Within HSE06+D3, BiAsTe<sub>3</sub> [R3m] is found to have a theoretical band gap of 0.6 eV. Within GGA-PBEsol, ordered Sc<sub>0.4</sub>In<sub>0.2</sub>Ga<sub>0.4</sub>N [P-1] (P-1 ordering, 44% unlike pairs) is found to have a volume of 11 Å³/atom. Within GGA-PBEsol, y-Y<sub>2</sub>Si<sub>2</sub>O<sub>7</sub> ((010) plane strained biaxially by +1%) (remark: doubtful) is found to have a hole mass (harmonic mean over directions) of 4.579 m_e. ordered Mg<sub>0.25</sub>Cd<sub>0.75</sub>S<sub>0.75</sub>Se<sub>0.25</sub> [Fmm2] was studied in MACE-MPA-0 (machine-learned potential), where its transverse speed of sound in a polycrystal equals 2.444 km/s and its elastic Debye temperature equals 294.9 K. Within PET-MAD-S 1.6 (machine-learned potential), tetragonal ZrSrO<sub>3</sub> [I4/mcm] (under an applied pressure of 3 GPa) is found to have a volume of 14 Å³/atom. In experiments on ZrSrO3 (Pnma) at ambient pressure, the volume is 13.79 Å³/atom (diffraction). Within HSE, GaNi<sub>2</sub>Ti [P4/mmm] is found to have a volume of 13 Å³/atom. Measurements on GaNi2Ti (Fm-3m) find a volume of 12.71 Å³/atom (diffraction). Within PET-OMat-S (machine-learned potential), LiRu<sub>3</sub>Y<sub>2</sub> [R-3m] is found to have an elastic constant C44 of 26.56 GPa, a Poisson's ratio (Hill average) of 0.408, a longitudinal speed of sound in a polycrystal of 4.391 km/s, a transverse speed of sound in a polycrystal of 1.728 km/s and an elastic Debye temperature of 223.1 K. Within PET-OMat-S (machine-learned potential), Lu<sub>4</sub>AgLi<sub>3</sub>S<sub>8</sub> [P-3m1] is found to have a formation energy of -1.7 eV/atom. ReO<sub>3</sub> [P6/mmm] (in the WO<sub>3</sub> lattice) was studied in r²SCAN, where its mean distance to the nearest neighbour equals 1.983 Å and its mean distance from the Re site to its 8 nearest neighbours equals 2.032 Å. ordered GaSe<sub>0.75</sub>S<sub>0.25</sub> [P1] (Cm ordering, 39% unlike pairs) was studied in r2SCAN+D3(BJ), where its theoretical band gap equals 1.6 eV. Bi<sub>2</sub>O<sub>2</sub>Se [I4/mmm] (+0.75% shear, axes [001] and [100]) was studied in LDA, where its theoretical band gap equals 0.5 eV. cubic WO<sub>3</sub> (under an applied pressure of 10 GPa) was studied in MS-B86bl, where its volume equals 13 Å³/atom. When WO3 (P21/c) at ambient pressure is measured, the volume is 13.24 Å³/atom (diffraction). Mg<sub>3</sub>STe<sub>2</sub> [P3m1] was studied in GAM, where its formation energy equals -0.6 eV/atom. Al<sub>6</sub>Ag<sub>5</sub> [Immm] (in the Ir<sub>5</sub>Al<sub>6</sub> lattice) was studied in AM05, where its density of states within about 0.4 eV of the Fermi level equals 0.240 states/eV per atom. ScNbInC [P-3m1] was studied in OFR2, where its volume equals 17 Å³/atom. Al<sub>2</sub>ZrN [Cmmm] (in the ZrTi<sub>2</sub>N lattice) was studied in r²SCAN, where its density of states within about 0.2 eV of the Fermi level equals 0.510 states/eV per atom and its mean Fermi velocity equals 4.985 10⁵ m/s. Within GAM, GaRu<sub>2</sub>LuC [Cmcm] is found to have a theoretical band gap of 0.0 eV. Y2TiPd6 [P6/mmm] was studied in GGA-PBEsol, where its density equals 9.080 g/cm³, its mean distance to the nearest neighbour equals 2.702 Å, its lattice constant a equals 7.806 Å, its lattice constant c equals 2.995 Å and its mean distance from the Pd site to its 11 nearest neighbours equals 2.892 Å. ordered CdSn<sub>2</sub>Se<sub>2.5</sub>Te<sub>0.5</sub> [P3m1] was studied in PET-OMAD-S (machine-learned potential), where its shear modulus (Hill average) equals 20.39 GPa, its Young's modulus (Hill average) equals 54.37 GPa, its elastic constant C11 equals 81.17 GPa, its elastic constant C12 equals 40.81 GPa, its elastic constant C13 equals 43.29 GPa and its elastic constant C33 equals 71.96 GPa. Within PET-OMat-S (machine-learned potential), Ga<sub>3</sub>N<sub>2</sub>P [R3] is found to have a formation energy of -0.3 eV/atom. Fe2Cu3Ge [P63/mmc] was studied in MS2, where its theoretical band gap equals 0.0 eV. Cd5HgS5Te [P3m1] (at 2 GPa) was studied in r²SCAN, where its lattice constant a equals 4.200 Å, its lattice constant c equals 20.57 Å, its density equals 5.552 g/cm³, its mean distance to the nearest neighbour equals 2.548 Å, its shortest distance from S to its first shell of neighbours equals 2.505 Å and its longest distance from S to its first shell of neighbours equals 2.559 Å. Within GGA-PBEsol, AlZn<sub>2</sub>Nb [P4/mmm] is found to have a lattice constant a of 3.875 Å, a lattice constant c of 3.947 Å, a density of 7.023 g/cm³ and a mean distance to the nearest neighbour of 2.740 Å. Within EAM (force field), Ti6MoFe [I4/mmm] is found to have an elastic constant C44 of 86.78 GPa, a Poisson's ratio (Hill average) of 0.355, a longitudinal speed of sound in a polycrystal of 5.747 km/s, a transverse speed of sound in a polycrystal of 2.725 km/s and an elastic Debye temperature of 358.9 K.